When Na2CaCuF7 in No. 65 is calculated with DFT (r2SCAN), the maximum local magnetic moment is 1.16 μ_B, the saturation magnetisation μ_0M_s is 0.00 T and the energetic preference for ferromagnetism over the lowest-lying alternative ordering is -195.4 meV per magnetic atom.
When ZrFeIr2Pt2 in No. 139 is calculated with DFT (r2SCAN), the maximum local magnetic moment is 3.22 μ_B, the saturation magnetisation μ_0M_s is 0.00 T, the magnitude of the spin polarisation of the Fermi-level density of states is 0.0 % and the energetic preference for ferromagnetism over the lowest-lying alternative ordering is -83.5 meV per magnetic atom.
When CoFe4GeO8 in Imm2 is calculated with r2SCAN+U, the maximum local magnetic moment is 3.88 μ_B, the saturation magnetisation μ_0M_s is 1.16 T and the energetic preference for ferromagnetism over the lowest-lying alternative ordering is -63 meV per magnetic atom.
We ran r2SCAN+rVV10 on KCrTe2 in No. 164 (remark: the magnetic order is undecided) and found that its maximum local magnetic moment is 3.22 μ_B, its saturation magnetisation μ_0M_s is 0.00 T and its energetic preference for ferromagnetism over the lowest-lying alternative ordering is -1 meV per magnetic atom.
When BaCoF4 (Cmc21) is measured, the ordered moment is 3.4 μB (for Co, 4.7 K). When BaCoF4 in No. 121 is calculated with DFT (r2SCAN), the maximum local magnetic moment is 2.48 μ_B, the saturation magnetisation μ_0M_s is 0.00 T and the energetic preference for ferromagnetism over the lowest-lying alternative ordering is -2 meV per magnetic atom.
When Dy2CoTcO6 in P21/c is calculated with DFT (r2SCAN) (remark: 4f moments left out), the maximum local magnetic moment is 1.57 μ_B, the saturation magnetisation μ_0M_s is 0.00 T and the energetic preference for ferromagnetism over the lowest-lying alternative ordering is -69.2 meV per magnetic atom.
In the lab, CsCoO2 (Cmce) shows an ordered moment of 2.628 μB (for Co, 300 K, neutron powder diffraction). We ran r2SCAN+U on CsCoO2 in No. 5 and found that its maximum local magnetic moment is 2.71 μ_B, its saturation magnetisation μ_0M_s is 0.00 T and its energetic preference for ferromagnetism over the lowest-lying alternative ordering is -292 meV per magnetic atom.
When RbNiO2 in No. 122 is calculated with DFT (r2SCAN), the maximum local magnetic moment is 1.64 μ_B, the saturation magnetisation μ_0M_s is 0.00 T and the energetic preference for ferromagnetism over the lowest-lying alternative ordering is -237 meV per magnetic atom.
We ran r2SCAN+U on Ca2CeScO5 in Cmcm (remark: the magnetic order is undecided) and found that its maximum local magnetic moment is 0.92 μ_B, its saturation magnetisation μ_0M_s is 0.09 T and its energetic preference for ferromagnetism over the lowest-lying alternative ordering is 0.0 meV per magnetic atom.
When Sr3Co2O5 in No. 12 is calculated with r2SCAN+U, the maximum local magnetic moment is 2.40 μ_B, the saturation magnetisation μ_0M_s is 0.00 T and the energetic preference for ferromagnetism over the lowest-lying alternative ordering is -46.5 meV per magnetic atom.
We ran DFT (r2SCAN) on EuNi4Cu in No. 187 and found that its maximum local magnetic moment is 6.63 μ_B, its saturation magnetisation μ_0M_s is 0.71 T, its magnitude of the spin polarisation of the Fermi-level density of states is 78 % and its energetic preference for ferromagnetism over the lowest-lying alternative ordering is -25 meV per magnetic atom.
When Rb3NiO4 in No. 121 is calculated with DFT (r2SCAN), the maximum local magnetic moment is 0.62 μ_B and the saturation magnetisation μ_0M_s is 0.07 T.